DFT (LDA) gives tetragonal Sc$_{2}$TiS$_{4}$Cl$_{2}$ (space group I4/mmm) a computed minimum direct band gap of 0.893 eV.
GW (G₀W₀@PBE) gives cubic BP (space group F$\bar{4}$3m) (lattice parameters set to BAs values) a computed minimum direct band gap of 4.085 eV. Experiment gives BP (F-43m) a smallest direct gap of 4.25 eV (film, photo- and electroreflectance).
DFT (LDA) gives cubic BaCaTi$_{2}$O$_{6}$ (space group Fm$\bar{3}$m) ((110) biaxial strain, ε = +3%) a computed minimum direct band gap of 1.546 eV.
HSE06@PBE predicts that GeSi3O8 (space group P2/m) (-2.4% uniaxial strain along [100], other dimensions held) has a computed minimum direct band gap of 6.255 eV.
HSEsol gives tetragonal YSc$_{2}$InN$_{4}$ (space group I4/mmm) (shear strain of +4.5% between the [110] and [001] directions) a computed minimum direct band gap of 1.602 eV.
DFT-PBE gives clinopyroxene MgGeO$_{3}$ (at 1.5 gigapascals) a computed minimum direct band gap of 2.603 eV. In the lab, MgGeO3 (Pbca) at ambient pressure shows an optical gap of 5.68 eV (polycrystal, 295 K, diffuse reflectance).
DFT (LDA) predicts that Hf2ZrTiO8 (space group P-42m) (-1.5% biaxial strain in the (001) plane, other dimensions held) has a computed minimum direct band gap of 3.442 eV.
HSE06@PBE predicts that erniggliite (Tl$_{2}$As$_{2}$SnS$_{6}$) (uniaxial strain ε = +1.5% along [0001]) has a computed minimum direct band gap of 1.811 eV. As measured, unstrained Tl2As2SnS6 (P-3) has a band gap of 1.68 eV (powder, diffuse reflectance).